DFT results

BaH4O3 (Pmc21), neutral O interstitial, 32-atom cell, from the pure elements
functional: DFT-LDA
remark: doubtful: it includes the strain energy of another functional's geometry
ΔEf: 0.28 eV

K2PdS2 (Immm), (100) surface, 5.4 Å film
functional: DFT (PBEsol)
γ_surf: 0.89 J m⁻²

monoclinic ordered Mg0.4Cd0.4Zn0.2S (Cm), Zn-site Cu (Cu_Zn), substituted fraction x = 1/5
functional: MACE-MPA-0+D3(BJ) (machine-learned potential)
substitutional energy: 1.48 eV

orthorhombic NiGaAlO4 (Imma), Ga-site In (In_Ga), substituted fraction x = 1/4
functional: HSE06 hybrid DFT
remark: not the ground state
theoretical largest energy gap near the Fermi level: 3.318 eV
theoretical E_gap (HOMO-LUMO): 3.318 eV
cell spin magnetic moment: 8 Bohr magnetons
largest local magnetic moment (spin contribution): 1.720 Bohr magnetons

Ba2Al (P-62m), (10-10) surface, 15.2 Å film
functional: MACE-MPA-0 (machine-learned potential)
γ_surf: 0.31 J m⁻²

monoclinic Y2ScIn3Se6 (C2/m)
functional: PET-OMat-S (machine-learned potential)
compression modulus: 38 GPa

Pb5S3Se2 (C2/m)
functional: DFT (PBEsol)
compression modulus: 57 GPa

tetragonal Sc3VRu4 (P4/mmm), Sc-site Zr (Zr_Sc) (14-fold site), substituted fraction x = 1/12
functional: HSE06 hybrid DFT
remark: doubtful
density of states within about 0.4 eV of the Fermi energy: 0.321 states/eV per atom

tetragonal FePt2Ni (100) surface (I-4m2), 3.7 Å slab
functional: r2SCAN meta-GGA
magnetic moment: 1.27 Bohr magnetons per atom

tetragonal Zr2TiCu (P4/mmm)
functional: DFT (PBEsol)
compression modulus: 117 GPa

Ag2HgI4 (P-42m)
functional: HSE06 hybrid DFT
a-axis length: 6.588 Å
unit cell dimension c: 6.384 Å
experiment: a = 6.34, c = 6.34 Å (diffraction)

Fe5Ni, (010) thin film, thickness ≈ 15 Å, indexed as {110} in the underlying cubic cell, Ru substituted for the outermost Fe
functional: HSE06 hybrid DFT
theoretical Eg: 0.00 eV

cubic K2MnF6 (Fm-3m), K-site Cs (Cs_K), substituted fraction x = 1/8
functional: r2SCAN meta-GGA
substitutional energy: 0.14 eV

orthorhombic BaPdS2 (Cmcm)
functional: SevenNet-0+D3(BJ) (machine-learned potential)
atomic volume: 24.6 Å^3/atom

monoclinic In2SbSe (C2/m)
functional: r2SCAN meta-GGA
atomic volume: 26.5 Å^3/atom

NbCoP (Pnma)
functional: r2SCAN meta-GGA
a-axis length: 6.111 Å
unit cell dimension b: 3.576 Å
unit cell dimension c: 6.916 Å
density: 8.034 g/cm³
mean nearest-neighbour distance: 2.337 Å
shortest interatomic distance: 2.231 Å